Computed values

ZrSi3CGe3 in R3m / GGA-PBE / E_f 0.19 eV atom⁻¹
Pb2GeSi5 in Cm / GGA-PBEsol (remark: doubtful) / average DOS within approximately ±0.2 eV of the Fermi level 0.126 states/eV per atom
NaSbS2 in R-3m / GGA-PBEsol / second-order elastic constant C33 64.63 GPa / second-order elastic constant C44 26.94 GPa / Voigt-Reuss-Hill Poisson ratio ν_VRH 0.252 / speed of sound (longitudinal, polycrystalline) 4.652 km s⁻¹ / isotropic aggregate VS 2.680 km s⁻¹ / Debye temperature from elastic constants 314.4 K
perovskite CsCdF3, -0.8% biaxial strain in the (001) plane / GGA-PBEsol (remark: doubtful) / orientationally averaged effective hole mass (harmonic average) 0.975 m_e
Ni3ZnO4 in Pm-3n / GGA-PBEsol / average DOS within approximately ±0.4 eV of the Fermi level 0.366 states/eV per atom
Co2AgAu in P-6m2, +1.5% uniaxial strain along [1-100] / MACE-MPA-0 (machine-learned potential) / V/N 14.9 Å^3/atom
wurtzite GaN in P6_3mc / r²SCAN / V/N 11.4 Å^3/atom [measured: volume = 11.52 Å³/atom (diffraction)]
K2AgGaF6 in Fm-3m, on the lattice of K2AgInF6 / GGA-PBEsol / second-order elastic constant C11 33.45 GPa / second-order elastic constant C12 22.46 GPa / second-order elastic constant C44 -7.35 GPa
Ga2AlSb3 in Imm2, +3% uniaxial strain along [100] / vdW-DF-cx / lowest zone-centre optic mode frequency (negative when imaginary) 52.27 1/cm
L10 MnGa in P4/mmm, at 6 GPa / LDA (remark: without LO-TO splitting) / top zone-centre optical mode 303 1/cm
byströmite (MgSb2O6) / GGA-PBEsol / calculated minimum vertical band gap 1.217 eV [measured: optical gap = 4.05 eV (the middle of three measurements from 3.86 to 4.3 eV, at an unstated temperature)]
CuAu-type GaInP2 / GFN1-xTB (tight binding) / V/N 24.1 Å^3/atom
AgAlTe2 in Pm, -1.5% uniaxial strain along [100] / GGA-PBEsol / unit cell dimension a 7.296 Å / lattice constant b 7.818 Å / lattice constant c 7.548 Å / crystallographic density Dx 6.032 g/cm3 / average distance from each atom to its closest neighbor 2.705 Å / shortest center-to-vertex distance in the Te coordination polyhedron 2.722 Å
AgCuBr2 in R3m, +1.5% uniaxial strain along [0001] / PET-OMAD-S (machine-learned potential) / elastic strain energy 0.680 meV per atom / tension-positive uniaxial stress 0.606 GPa
calcite-type InBO3, -1.5% biaxial strain in the (10-10) plane / PET-OMAD-S (machine-learned potential) / elastic strain energy 3.799 meV per atom / mean biaxial stress (tension positive) -3.855 GPa
MgHfO3 in P4mm / PBE+U / CBM effective mass 0.40 m_e
RbTl2CoO3 in Pmmn / PBE+U / unit cell dimension a 6.206 Å / lattice constant b 7.089 Å / lattice constant c 7.830 Å
FeCo2Ni in P3m1, on the lattice of IrCo2Ni / r²SCAN / net magnetization 1.79 μB/atom
TiTaCN in R3m, at 6 GPa / SevenNet-l3i5 (machine-learned potential) / V/N 10.3 Å^3/atom
WVO4 in Cmmm / PET-OMat-S (machine-learned potential) (remark: doubtful: it relaxed to a cell whose proportions differ from the given one's by over 8%) / lowest zone-centre optic mode frequency (negative when imaginary) 154.6 1/cm
cubic LaTiO3 in Pm-3m, +2.4% biaxial strain in the (001) plane / WC (remark: doubtful) / elastic strain energy 15.60 meV per atom
HfZrGe2O8 in Amm2 / GGA-PBEsol / CBM effective mass 0.25 m_e
Ga2SeS, 2D sheet / GGA-PBEsol / E_f -0.61 eV atom⁻¹
SnMoS4, sheet / GGA-PBEsol / workfunction 5.96 eV
Cd2SeTe in R-3m / LDA (remark: doubtful: it includes the strain energy of another functional's geometry) / E_f -0.32 eV atom⁻¹
HfSSe, sheet / HSE06@PBE / EA 4.74 eV
Na2H2OSe in Pm, at 8 GPa / PBE+D3(BJ) (remark: doubtful) / CBM effective mass 0.33 m_e
Mn2Pd3Ag3 in I4mm, +1.5% uniaxial strain along [001] / GGA-PBE / unit cell dimension a 3.976 Å / lattice constant c 16.34 Å / crystallographic density Dx 9.676 g/cm3 / average distance from each atom to its closest neighbor 2.770 Å / shortest center-to-vertex distance in the Mn coordination polyhedron 2.724 Å / longest Mn bond length in the first coordination shell 3.004 Å
LiFeS2O8 in C2/m, +1.5% biaxial strain in the (100) plane / SevenNet-l3i5 (machine-learned potential) / elastic strain energy 1.305 meV per atom / mean biaxial stress (tension positive) 1.085 GPa
MnGa2O4 in Fd-3m / GGA-PBEsol / maximum local spin moment 4.335 μB [measured: ordered moment = 3.6 μB (cubic, for Mn, 4.2 K)]
CaCdZnTe3 in P3m1 / GGA-PBE / orientationally averaged effective hole mass (harmonic average) 0.439 m_e
Ge5Si3 in P3m1, -3.6% uniaxial strain along [0001] / r²SCAN / elastic strain energy 16.97 meV per atom / tension-positive uniaxial stress -6.979 GPa